Task: estimate the rigid-ion Morse (force field) result for ringwoodite (magnesium orthosilicate) ((001) in-plane biaxial strain of -1%).
Answer: E_strained − E_unstrained 2.001 meV atom⁻¹ and mean biaxial stress (tension positive) -3.380 GPa

Task: estimate the MACE-MPA-0 (machine-learned potential) result for CaPbSn₂O₆ (Pmm2, No. 25) (remark: without LO-TO splitting).
Answer: top zone-centre optical mode 716 cm^-1

Q: What does DFT-PBEsol give for AgPtCu6 (P-6m2)?
A: The formation enthalpy is -0.03 eV atom⁻¹.

Task: estimate the DFT-PBEsol result for Zr3Ag3Zn2 (Pmm2) (on the lattice of Zr3Ag3Hg2).
Answer: near-Fermi-level density of states (DOS, window half-width ≈ 0.2 eV) 0.631 states/eV per atom

Q: What does rev-vdW-DF2 give for PtPdSe₄ (P2₁/c, No. 14) (at 2 GPa)?
A: The V/N is 20.2 Å³ per atom.

Q: What does DFT-PBEsol give for Ba₂ZnSb₂ (Ibam, No. 72) (+1% (001) biaxial strain, out-of-plane dimension fixed)?
A: The average nearest-neighbour interatomic distance is 2.996 Å, the minimum distance from Zn to its nearest neighbors is 2.766 Å and the longest Zn–neighbour distance in the first coordination sphere is 2.766 Å.

Task: estimate the DFT-PBE result for TaSbS5 (I4mm).
Answer: crystal density 2.926 g/cm^3, average nearest-neighbour interatomic distance 2.372 Å, lattice constant a 6.151 Å, unit cell dimension c 13.89 Å and mean bond length between the S site and its 2 nearest neighbours 2.597 Å

Q: What does revTPSS give for YSc₂GaN₄ (Cm, No. 8) (remark: doubtful)?
A: The electron band mass is 0.33 m₀.

Q: What does DFT-PBE give for Mn₃Sn (I4/mmm, No. 139)?
A: The net magnetization is 0.24 μ_B/atom.

Q: What does SCAN give for PbCdH₄ (P4/mmm, No. 123) (remark: doubtful: it includes the strain energy of another functional's geometry)?
A: The formation enthalpy is 0.49 eV atom⁻¹.

Q: What does optB86b-vdW give for Ag (Im-3m)?
A: The near-Fermi-level density of states (DOS, window half-width ≈ 0.2 eV) is 0.282 states/eV per atom, the mean magnitude of the group velocity on the Fermi surface is 13.79 10⁵ m/s, the elastic tensor component C11 is 98.18 GPa, the elastic tensor component C12 is 107.8 GPa and the elastic tensor component C44 is 62.99 GPa.

Task: estimate the DFT-PBEsol result for Al₃PBiSb (P3m1, No. 156) (remark: doubtful).
Answer: elastic tensor component C44 26.38 GPa, VRH Poisson's ratio 0.308, vL (polycrystal) 4.459 km s⁻¹, vt (polycrystal) 2.347 km s⁻¹ and elastic Debye temperature θD 259.5 K

Q: What does DFT (r2SCAN) give for NaMnTi₂F₁₁ (C2/m, No. 12)?
A: The maximum spin magnetic moment on a single atom is 4.610 μ_B.

Task: estimate the DFT-PBEsol result for rock-salt ZrN (Fm-3m).
Answer: bulk elastic modulus 270 GPa
Experiment gives it a bulk modulus of 248 GPa.

Q: What does DFT-PBEsol give for Mg₃Zn₅O₈ (P3m1, No. 156) (ordered P3m1 structure with 12% unlike-atom pairs)?
A: The calculated energy band gap is 1.13 eV.

Task: estimate the DFT-PBE result for Pb₂ZrSnO₆ (R3m, No. 160) (remark: doubtful).
Answer: hole conductivity effective mass (directional harmonic mean) 1.855 m₀

Q: What does PET-OMat-S (machine-learned potential) give for CuCo₅Te₈ (F4̄3m, No. 216) (remark: without LO-TO splitting)?
A: The top zone-centre optical mode is 234 cm^-1.

Task: estimate the PET-MAD-S 1.6 (machine-learned potential) result for InBP₂ (P3m1, No. 156).
Answer: elastic tensor component C44 43.14 GPa, VRH Poisson's ratio 0.271, Vickers hardness HV from an empirical formula 7.299 GPa, vL (polycrystal) 5.987 km s⁻¹, vt (polycrystal) 3.356 km s⁻¹ and elastic Debye temperature θD 423.2 K

Q: What does DFT-PBE give for Sn3Ge13 (P3m1)?
A: The lattice constant a is 4.189 Å, the unit cell dimension c is 27.55 Å, the crystal density is 5.156 g/cm^3 and the average nearest-neighbour interatomic distance is 2.533 Å.

Task: estimate the PBEsol+D3(BJ) result for InAlPSb (Pmm2, No. 25) (uniaxially strained by -1.2% along [001]).
Answer: calculated minimum direct band gap 0.492 eV

Task: estimate the DFT-PBE result for HfVCo₂Si₂ (Pmc2₁, No. 26).
Answer: formation enthalpy -0.71 eV atom⁻¹

Q: What does DFT (r2SCAN) give for Zn₃S₂Te (I4̄m2, No. 119) ((001) in-plane biaxial strain of -1.5%)?
A: The V/N is 22.1 Å³ per atom.

Task: estimate the SCAN result for Mo₆Cu₇ (R3̄m, No. 166) ((0001) in-plane biaxial strain of +3%).
Answer: near-Fermi-level density of states (DOS, window half-width ≈ 0.4 eV) 0.743 states/eV per atom

Q: What does DFT-PBE give for MnFe6Pt (Cmmm) (at 4.5 GPa)?
A: The lattice constant a is 5.782 Å, the length of lattice vector b is 11.51 Å, the unit cell dimension c is 2.861 Å, the crystal density is 10.21 g/cm^3, the average nearest-neighbour interatomic distance is 2.455 Å and the minimum distance from Mn to its nearest neighbors is 2.478 Å.

Q: What does PET-OMat-S (machine-learned potential) give for Mo3P (I-42m) (-2.4% biaxial strain in the (001) plane)?
A: The E_strained − E_unstrained is 19.65 meV atom⁻¹ and the mean biaxial stress (tension positive) is -9.159 GPa.

Q: What does HSE06@PBE give for AlB₂N₃ (C2/m, No. 12) (at 1.5 GPa)?
A: The calculated minimum direct band gap is 4.570 eV.

Task: estimate the DFT-PBEsol result for CdHgZnS₃ (P3m1, No. 156).
Answer: electron band mass 0.08 m₀

Q: What does PBE0 give for InGaPAs (P3m1, No. 156) (shear strain of +5.4% between the [11̄00] and [112̄0] directions) (remark: doubtful: the step to a band edge, which was taken from another method's bands, may not hold here)?
A: The calculated energy band gap is 0.55 eV.

Q: What does DFT-PBEsol give for Ga₃NPAs (Cm, No. 8)?
A: The formation enthalpy is -0.20 eV atom⁻¹.

Q: What does PET-OMat-S (machine-learned potential) give for Co3Ni3Cd2N2 (Pmmm) (+1.5% uniaxial strain along [100])?
A: The E_strained − E_unstrained is 1.724 meV atom⁻¹ and the uniaxial stress (tension positive) is 3.173 GPa.

Task: estimate the Stillinger-Weber (force field) result for Cd4Zn2SeS5 (P3m1).
Answer: bulk elastic modulus 72 GPa

Q: What does DFT (r2SCAN) give for antifluorite magnesium germanide (Fm3̄m, No. 225) (at 2 GPa)?
A: The electron band mass is 0.24 m₀.
Measurements on Mg2Ge (Fm-3m) at ambient pressure find an electron mass of 0.18 m_e.